Calculated properties

| Crystal | Symmetry | Case | Functional | Remark | Result | experiment |
|---|---|---|---|---|---|---|
| K2SiN2 | I-42d | - | HSE06 | - | calculated smallest valence-to-conduction band separation at the same k-point 1.39 eV | - |
| SrRhCd | Pnma | - | r2SCAN | - | elastic shear modulus 25.2 GPa; E 67 GPa | - |
| MgSrH4(010) surface | Cmc2_1, orthorhombic | - | r2SCAN | - | γ_surf 0.39 J/m2 | - |
| AlSiTe | R-3m, rhombohedral | - | diffusion Monte Carlo on cohesion (with LDA's fixed nodes, against r2SCAN) | - | DMC correction to E_coh 0.08 eV per atom | - |
| Cu2Mg2Ba | C2/m, monoclinic | - | r2SCAN | - | magnetic moment per atom 0.00 μ_B/atom | - |
| HoAs | Fm-3m, cubic | - | r2SCAN | - | elastic shear modulus 61 GPa; E 147 GPa | - |
| Al2BeSiN4 | Pc, monoclinic | - | derived from the RPA on the volume (on r2SCAN's orbitals) | - | density calculated in the random-phase approximation 3.237 g/cc | - |
| Co3Mn | Pmmn, orthorhombic | - | r2SCAN | - | magnetic moment per atom 2.23 μ_B/atom | Co0.75Mn0.25 (alloy, Fm-3m): saturation moment per atom 0.5 μB (magnetisation) |
| Sn2Ni2La | P4/nmm, tetragonal | - | the RPA on formation and cohesion (on r2SCAN's orbitals) | from white Sn | compound formation energy from RPA total energies -0.62 eV per atom | - |
| In4Te3 | Pnnm, orthorhombic | - | r2SCAN+rVV10 | - | bulk modulus B 31 GPa | - |
| NaMo2P4O14 | P1, triclinic | - | r2SCAN+U | - | calculated smallest valence-to-conduction band separation at the same k-point 1.18 eV | - |
| HgIn2Se4 | I-4 | (101) surface | r2SCAN+rVV10 | - | γ_surf 0.51 J/m2 | - |